Simulation summary

Crystal & Space group & Case & Method & Remark & Result & experimental value \\
\hline
YAgSe$_2$ & C2/m & +0.5% (010) biaxial strain & SevenNet-l3i5 (machine-learned potential) & - & volume 26.5 Å³/atom & - \\
CaZnGa$_2$Al & F222 & - & r²SCAN+SOC & - & volume 19.1 Å³/atom & - \\
Ag$_3$Cu & I4/mmm & - & r2SCAN & - & volume 15.9 Å³/atom & - \\
Al$_4$SnO$_8$ & C2/m & - & r2SCAN & - & volume 10.6 Å³/atom & - \\
C11b Zr$_2$Pd & - & +3% [110]/[001] shear strain & PET-MAD-S 1.6 (machine-learned potential) & - & E$_{strain}$ 3.221 meV per atom; σ$_{shear}$ 1.661 GPa & - \\
MgCd$_6$Se$_5$Te$_2$ & R3m & - & MACE-MPA-0 (machine-learned potential) & - & min. optical phonon freq. at Γ (imag. as negative) 17.06 cm-1 & - \\
BaPtSn$_3$ & I4mm & cell parameters taken from BaPtGe$_3$ & HISS+SOC & - & density of states within about 0.2 eV of the Fermi energy 0.217 states/eV per atom & - \\
InBiSbTe & P$\bar{1}$ & - & PBEsol & - & volume 30.6 Å³/atom & - \\
YAg & Pm$\bar{3}$m & - & SevenNet-l3i5 (machine-learned potential) & - & volume 24.4 Å³/atom & volume 23.70 Å³/atom (diffraction) \\
AgVO3 & R-3 & - & PBE0 & - & volume 12.1 Å³/atom & AgVO3 (C2/c): volume 14.08 Å³/atom (diffraction) \\
ZrNbNiSi$_3$ & Amm2 & - & PET-OMat-S (machine-learned potential) & - & min. optical phonon freq. at Γ (imag. as negative) 126.1 cm-1 & - \\
ZrIrBi & F$\bar{4}$3m & - & r2SCAN & without LO-TO splitting & highest optical phonon frequency at Γ 182 cm-1 & - \\
NiAs-type BaO & P63/mmc & +1.2% uniaxial strain along [1-100] & PBEsol+D3(BJ)+SOC & without LO-TO splitting & highest optical phonon frequency at Γ 440 cm-1 & unstrained BaO (Fm-3m): highest zone-centre phonon 146 cm⁻¹ (infrared TO mode) \\
YSc$_2$InN$_4$ & R3m & - & HSE06 & - & calculated smallest direct gap 2.668 eV & - \\
AlNi$_3$Pt$_4$ & I4/mmm & - & HSEsol & - & net magnetization 0.53 μB per atom & - \\
HfPt$_2$Au & I4/mmm & -0.5% (001) biaxial strain & PBEsol & without LO-TO splitting & highest optical phonon frequency at Γ 152 cm-1 & - \\
SrAlGa$_4$ & P6/mmm & cell parameters taken from SrMgGa$_4$ & HSE06 & - & calculated electronic band gap 0.00 eV & - \\
V$_3$Al & P4/mmm & -1.6% (100) biaxial strain & HSE06 & - & calculated electronic band gap 0.00 eV & unstrained V3Al (phase not stated): band gap 0 eV (a metal, no gap) \\
niobium diarsenide (NbAs$_2$) & C2/m & +1.5% (100) biaxial strain & HISS+SOC & - & volume 18.1 Å³/atom & unstrained NbAs2 (C2/m): volume 18.01 Å³/atom (295 K, diffraction) \\
SiGe9 & I-4m2 & - & HSE06 & - & volume 22.6 Å³/atom & - \\
ordered CsPbCl$_{2.5}$Br$_{0.5}$ & Amm2 & - & AM05 & - & average electron effective mass 0.31 mₑ & - \\
BaMgAg & P4/nmm & - & HSE06 & - & density of states within about 0.2 eV of the Fermi energy 0.753 states/eV per atom; Voigt–Reuss–Hill shear modulus 9.07 GPa; modulus of elasticity (Hill average) 23.78 GPa; elastic modulus C$_{11}$ 37.23 GPa; elastic modulus C$_{12}$ 14.38 GPa; elastic modulus C$_{13}$ 16.60 GPa & - \\
scheelite-type lanthanum arsenate & - & - & r2SCAN & - & volume 13.3 Å³/atom & - \\
ordered Sc$_{0.25}$In$_{0.5}$Al$_{0.25}$N & Cmmm & under uniaxial strain of -2% in the [001] direction & r2SCAN & - & calculated smallest direct gap 1.642 eV & - \\